DFT results

Experiment gives SnSe (Pnma) a smallest direct gap of 1.05 eV (orthorhombic layered Pmcn, 300 K, polarised white-light reflection/transmission). Calculations on α-SnSe (space group Pnma) with GW (G₀W₀@PBE) yield a calculated smallest direct gap of 0.988 eV.

Calculations on orthorhombic TiMo3S4Se4 (space group #25) (+3% biaxial strain in the (010) plane) with LDA (remark: doubtful: the average over energy may be far from the value at the Fermi level itself, and can even change the other way) yield a density of states within about 0.4 eV of the Fermi level of 0.344 states/eV per atom.

Calculations on a nanosheet of GeBiSbSe4 with optB88-vdW (remark: doubtful) yield an electron affinity of 5.96 eV.

Calculations on Ti3Co3Ge2Si (space group P-6) (+1% biaxial strain in the (0001) plane) with PBEsol yield a density of states within about 0.2 eV of the Fermi level of 0.843 states/eV per atom, an energy relative to the unstrained cell of 2.223 meV/atom and a mean in-plane stress, positive in tension of 2.656 GPa.

Calculations on InGa3N3As (space group P3m1) (+1.2% uniaxial strain along [0001]) with PBEsol yield a calculated band gap of 0.00 eV.

As measured, MgF2 (P42/mnm) has a band gap of 12.2 eV. With WC, we obtain for rutile MgF2 (space group P42/mnm) a calculated smallest direct gap of 6.737 eV.

Experimentally, Cu2PbO2 (C2/c) has a band gap of 1.7 eV (powder, optical measurement). With revPBE+D3(BJ), we obtain for monoclinic Cu2PbO2 (space group #15) a calculated smallest direct gap of 0.734 eV.

With EAM (force field), we obtain for ferrite (elemental iron) (+2% biaxial strain in the (001) plane, other dimensions held) an energy relative to the unstrained cell of 11.16 meV/atom and a mean in-plane stress, positive in tension of 7.370 GPa.

Experimentally, MgGeN2 (Pna21) has a band gap of 4.28 eV (film, optical transmittance). With WC, we obtain for trigonal magnesium germanium nitride (space group #156) (remark: doubtful: the gap is so narrow that the bands may be crossed or inverted) a calculated smallest direct gap of 0.053 eV.

As measured, PdO (P42/mmc) has a highest zone-centre phonon of 651 cm⁻¹ (B1g, highest of Raman-active modes only, Raman scattering). With PBEsol, we obtain for palladinite (palladous oxide) (remark: doubtful; without LO-TO splitting) a highest zone-center phonon frequency of 603 cm⁻¹.

With r2SCAN, we obtain for Ta2VC3 (space group Immm) a volume of 10.5 Å³ per atom.

Calculations on rhombohedral Cu2Ag4GaSi (space group #166) with PBEsol (remark: doubtful: it includes the strain energy of another functional's geometry) yield a formation energy of 0.10 eV per atom.